At the PBEsol level, a sheet of In2SeS (+4% uniaxial strain in its plane, at right angles to a shortest lattice vector) shows a transverse strain in the plane of -0.989 %. At the PBE level, Ge2In2STe4 [No. 8] shows a formation energy of -0.14 eV per atom. According to PBEsol+D3(BJ), AsGaSe2Te [No. 160] has a formation energy of -0.19 eV per atom. According to PBEsol, a freestanding sheet of ScInNb2S4Se4 (biaxial strain ε∥ = +2%) has a work function of 5.58 eV. At the SevenNet-l3i5 (machine-learned potential) level, Al2NP [No. 156] (biaxially strained by +1% in the (0001) plane) shows a volume of 14.9 Å³ per atom. According to Buckingham (force field), titanium dioxide [No. 154] (+1.6% (0001) biaxial strain, out-of-plane dimension fixed) has an energy relative to the unstrained cell of 5.097 meV/atom and a mean in-plane stress, positive in tension of 2.327 GPa. According to PBEsol, Cs4RhCuC4 (cesium rhodium copper carbide) [No. 164] (+4.5% (11-20) biaxial strain, out-of-plane dimension fixed) has a calculated band gap of 0.94 eV. At the PBE level, KCo2In9 intermetallic [No. 191] (at 1 GPa) shows a lattice constant a of 8.819 Å, a lattice constant c of 4.255 Å, a density of 6.898 g/cm³, a mean distance to the nearest neighbour of 2.805 Å, a shortest distance from In to its first shell of neighbours of 2.546 Å and a longest distance from In to its first shell of neighbours of 3.283 Å. In experiments on KCo2In9 (P6/mmm) at ambient pressure, a = 8.791, c = 4.236 Å (293 K, diffraction). At the PBEsol level, Sn2HfTiO6 (tin hafnium titanium oxide) [No. 225] shows a formation energy of -2.34 eV per atom. According to PBE, Ba2RuVO6 (barium ruthenium vanadium oxide) [No. 123] has a volume of 12.9 Å³ per atom. According to PBE, Sc5GaN6 (scandium gallium nitride) [No. 123] (remark: doubtful: it includes the strain energy of another functional's geometry) has a formation energy of -1.57 eV per atom. According to PBEsol, Sr2TiSnO6 (strontium titanium tin oxide) [No. 123] has a formation energy of -2.79 eV per atom.